First-principles data

compound & symmetry & case & method & remark & workfunction [eV] & measured \\
\hline
(100) monoclinic Ti$_2$GeSi$_3$ surface & No. 5 & 4.2-Å-thick slab & LDA & - & 4.5 & - \\
(110) orthorhombic MnFe$_2$Ni surface & No. 47 & 4.1-Å-thick slab & PBE & - & 4.2 & - \\
(110) fluorite-type Al$_2$Cu surface & No. 225 & 12.3-Å-thick slab & PBEsol & - & 4.5 & - \\
MnP-type NiSi & Pnma & (001) surface, 8.3 Å film & PBE & - & 4.5 & NiSi (Pnma): work function = 4.7 eV \\
(100) orthorhombic Co$_2$NiSi$_6$ surface & No. 71 & 5.7-Å-thick slab & PBEsol & - & 4.8 & - \\
tetragonal NaFeAs (sodium iron arsenide) & No. 129 & (100) surface plane, 9.7-Å-thick slab & WC & doubtful & 3.1 & NaFeAs (P4/nmm): work function = 2.45 eV (on the (001) face, by laser photoemission, on a cleaved crystal) \\
NbN (niobium nitride) & - & slab cut parallel to the (11$\bar{2}$0) plane, approximately 7 Å thick, with Mo on the outermost Nb sites & PBEsol & - & 4.6 & - \\
ZnSiN2 & R-3m & (11-20) surface, 4.2 Å film & LDA & - & 4.7 & - \\
(100) tetragonal TiGeSb surface & No. 129 & 7.4-Å-thick slab & PBE & - & 4.3 & - \\
ZrSnS2Se2 & Pm & sheet, 1 layer & LDA & doubtful & 6.4 & - \\
(11$\bar{2}$0) 2H-LiNbS$_2$ surface & - & 5.0-Å-thick slab & PBEsol & - & 4.4 & - \\
(100) monoclinic Zr$_2$Ti$_2$NbN$_5$ surface & No. 12 & 17.9-Å-thick slab & r2SCAN & - & 3.7 & - \\